Computed values

| Formula | Space group | System | Method | Remark | Result | measured |
|---|---|---|---|---|---|---|
| cubic intermetallic PuRh3 | Pm-3m, #221 | under biaxial strain of +3% in the (110) plane | rVV10 | - | volume 17 Å³ per atom | unstrained PuRh3 (Pm-3m): volume 16.11 Å³/atom (diffraction) |
| In2S3 | R-3c | +0.75% uniaxial strain along [0001] | LDA | doubtful: the gap is so narrow that the bands may be inverted | me* 0.06 m_0 | - |
| monoclinic intermetallic La5Ga4 | C2/m, #12 | same cell size and shape as La5Si4 | HISS | - | density of states N(E) averaged over approximately EF ± 0.2 eV 0.600 states/eV per atom | - |
| cyclohexasulfur (sulfur) | - | under 4 GPa | rev-vdW-DF2 | - | volume 19 Å³ per atom | S (R-3) at ambient pressure: volume 24.10 Å³/atom (diffraction) |
| hexagonal hafnium titanium phosphide HfTiP | P-62m, #189 | +1% strain applied along the [11-20] axis | PET-MAD-S 1.6 (machine-learned potential) | - | volume 16 Å³ per atom | - |
| orthorhombic intermetallic TiNbRh6Pb4 | Cmmm, #65 | - | optB88-vdW | - | density of states N(E) averaged over approximately EF ± 0.4 eV 0.766 states/eV per atom | - |
| tetragonal tantalum iron phosphide Ta4FeP | P4/mcc, #124 | under biaxial strain of +1.2% in the (001) plane | SOGGA | - | reflectance (589 nm) 56.61 %; RI at 589 nm 4.471; extinction coefficient κ (λ = 589 nm) 3.360; RI at 193 nm 1.930; extinction coefficient κ (λ = 193 nm) 2.680 | - |
| stannite SnCu2BeSe4 | - | - | HSE06 | - | calculated direct gap Eg,dir 0.619 eV | - |
| orthorhombic Ca2SbPO6 | Cmcm, #63 | - | HSE06 | - | me* 0.89 m_0 | - |
| TiTaCo6 | Fm-3m | - | LDA | - | formation enthalpy -0.3 eV/atom | - |
| rhombohedral LaFCl2 | R3m, #160 | under 2 GPa | HSE06+D3 | - | relative volume change -7.910 % | - |
| RbKCu2C4 | P-4m2 | at 4 GPa | r²SCAN | - | calculated energy gap 1.4 eV | - |
| orthorhombic bismuth molybdenum nitride BiMoN3 | Ama2, #40 | - | HSE06 | - | calculated direct gap Eg,dir 1.977 eV | - |
| cubic manganese cobalt germanide Mn2CoGe | F-43m, #216 | under 12 GPa | LDA | - | density of states N(E) averaged over approximately EF ± 0.2 eV 0.867 states/eV per atom; Fermi-surface average of vF 1.348 10⁵ m/s; spin polarisation of the electronic states near the Fermi level 84.76 %; max. atomic spin moment ms 2.318 μ_B | - |
| orthorhombic vanadium molybdenum oxide V2MoO8 | Cmm2, #35 | - | evGW0@PBEsol | - | calculated energy gap 2.5 eV | - |
| tetragonal In4BaGeSi2 | P4/mmm, #123 | same cell size and shape as BaMg4GeSi2 | r²SCAN | - | calculated energy gap 0.0 eV | - |
| Nb4CuTe8 | F-43m | - | HSE06 | - | calculated energy gap 0.0 eV | - |
| cubic potassium silver rhodium chloride K2AgRhCl6 | Fm-3m, #225 | - | PET-OMAD-S (machine-learned potential) | - | lowest zone-centre optic mode frequency (negative when imaginary) -63.58 1/cm | - |
| monoclinic PbN3Br | P21/m, #11 | - | r²SCAN | - | crystallographic density Dx 5.962 g/cm^3; avg. NN distance rNN 1.869 angstrom; cell parameter a 5.522 angstrom; unit cell dimension b 4.355 angstrom; c-axis length 7.772 angstrom; conventional unit cell angle β 101.2 deg | - |
| orthorhombic SnCaSb2O8 | Cmmm, #65 | - | r²SCAN | - | formation enthalpy -2.0 eV/atom | - |
| trigonal CsGeBiI6 | P312, #149 | - | mBEEF | - | volume 51 Å³ per atom | - |
| tetragonal intermetallic HfPd8 | I4/mmm, #139 | - | PBEsol | - | formation enthalpy -0.4 eV/atom | - |
| orthorhombic titanium ruthenium silicide TiRu6Si5 | Cmmm, #65 | - | HSE03 | - | density of states N(E) averaged over approximately EF ± 0.4 eV 0.103 states/eV per atom | - |
| double perovskite MoZnBa2O6 | - | - | HSE06+BSE | - | lowest direct exciton binding energy 1.061 eV; photon energy of the first optically allowed exciton resonance 3.212 eV; strong optical absorption onset E_onset at 10 μm⁻¹ 3.102 eV; reflectance (589 nm) 15.39 %; RI at 589 nm 2.292 | - |